| Formula | Symmetry | System | Method | Volume [A^3/atom] | experimental value |
|---|---|---|---|---|---|
| tetragonal PdNiMn2 | #123 | - | r²SCAN | 13.5 | - |
| CuO | P42/mmc | -0.75% biaxial strain in the (001) plane | PET-OMAD-S (machine-learned potential) | 10.6 | unstrained CuO (C2/c): volume 10.13 Å³/atom (diffraction) |
| ilmenite cadmium titanium oxide | #148 | - | DFT-LDA | 11.5 | volume 11.85 Å³/atom (diffraction) |
| Pb2ZrTiO6 | P4mm | at 2.5 GPa | PET-OMat-S (machine-learned potential) | 13.7 | - |
| orthorhombic AlCuNb2 | #47 | (001) plane strained biaxially by +0.5% | GGA-PBEsol | 15.5 | - |
| B2 cobalt aluminide | - | - | GGA-PBEsol | 11.2 | - |
| rhombohedral InCdScO4 | #160 | - | PET-OMAD-S (machine-learned potential) | 13.7 | - |
| alpha-quartz germanium oxide | - | under 1.5 GPa | rigid-ion Morse (force field) | 15.2 | GeO2 (P3121) at ambient pressure: volume 13.54 Å³/atom (298 K, diffraction) |
| monoclinic AlB3N2As2 | #8 | - | GGA-PBEsol | 10.9 | - |
| Pt2Se3Te | P3m1 | -0.8% biaxial strain in the (0001) plane | rev-vdW-DF2 | 21.8 | - |
| cubic BST50 | #225 | [001] axis strained uniaxially by -3% | rigid-ion Morse (force field) | 12.4 | - |
| orthorhombic BaPd2SbBi | #25 | - | SevenNet-0 (machine-learned potential) | 26.2 | - |
| rhombohedral ZnPbTe2 | #166 | - | GGA-PBE | 29.3 | - |
| trigonal CuGe2TiO5 | #156 | - | rev-vdW-DF2 | 13.9 | - |
| wurtzite indium(III) nitride | - | (10-10) plane strained biaxially by +2% | GFN1-xTB (tight binding) | 17.8 | unstrained InN (P63mc): volume 15.39 Å³/atom (diffraction) |
| orthorhombic SnLi3C2 | #44 | - | GGA-PBE | 17.4 | - |
| pyrochlore-type lanthanum zirconate | - | - | PET-MAD-S 1.6 (machine-learned potential) | 14.3 | volume 14.35 Å³/atom (diffraction) |
| hexagonal MoSeTe | #187 | P-6m2 ordered phase, 7% dissimilar pairs | rev-vdW-DF2 | 22.9 | - |
| monoclinic Cd6TeS2Se3 | #8 | - | GGA-PBE | 27.8 | - |
| monoclinic V3Se4 | #12 | - | GGA-PBEsol | 17.1 | volume 18.24 Å³/atom (diffraction) |
| cadmium chromium sulfide thiospinel | - | non-spin-polarized | r²SCAN | 18.1 | CdCr2S4 (Fd-3m): volume 19.05 Å³/atom (diffraction) |
| monoclinic ZnMgSi2N4 | #4 | (001) plane strained biaxially by +0.75% | GGA-PBEsol | 10.6 | - |
| tetragonal Sc2TiLaO6 | #121 | - | GGA-PBE | 12.4 | - |
| monoclinic Pd2Pt2GeSi3 | #6 | - | GGA-PBEsol | 15.0 | - |